First-principles data

formula	space group	system	observed	method	remark	result
Cs2TeCl4I2	I4/mmm	at a pressure of 1.5 GPa	-	r2SCAN meta-GGA	-	static permittivity 7.9
intermetallic Au2In	I4/mcm	-	-	WC	doubtful: it includes the strain energy of another functional's geometry	energy of formation -0.06 eV per atom
Sn3Ge2Si	P3m1	-	-	DFT (PBEsol)	-	lowest optical phonon at the zone centre (negative if imaginary) 40.28 cm⁻¹; mean lattice thermal conductivity at 300 K 29.86 W/(m K); lattice thermal conductivity across the c axis at 300 K 30.08 W/(m K); lattice thermal conductivity along the c axis at 300 K 29.41 W/(m K); mean lattice thermal conductivity at 300 K with a single isotope of each element 32.88 W/(m K)
YMoO4 (yttrium molybdenum oxide)	C2/c	-	-	MACE-MPA-0 (machine-learned potential)	-	elastic Debye temperature 461.9 K
CdHgS2 (cadmium mercury sulfide)	R3m	-	-	DFT-LDA	-	volume 24.4 Å³ per atom
Ni2Si3	P63/mmc	-	-	r2SCAN meta-GGA	-	resistivity from phonons at 300 K (in the basal plane) 8.240 μΩ cm; resistivity from phonons at 300 K (along c) 16.62 μΩ cm; electron-phonon coupling constant λ 0.392; electrons' mean free path at 300 K 11.21 nm
intermetallic RhCu2In	P4/mmm	uniaxial [001] strain of +2.4%	-	HSE06 hybrid DFT	-	theoretical band gap 0.00 eV
FeF4	Cmmm	-	-	r2SCAN meta-GGA	not the ground state	net moment 0.00 μB per atom
strontium zincate (SrZnO2)	P3121	-	-	SCAN+rVV10	-	hole mass (harmonic mean over directions) 2.482 m_e
Al5C3N	P63mc	+1% uniaxial strain along [11-20], other dimensions held	unstrained Al5C3N (alloy, P63/mmc): band gap = 2.2 eV	vdW-DF3-opt2	-	theoretical band gap 0.75 eV
Ag2PbO2	C2/c	-	-	HSE06 hybrid DFT	-	theoretical smallest direct gap 2.679 eV
distrontium silicate (Sr2SiO4)	Fddd	-	-	MS0	-	volume 15.3 Å³ per atom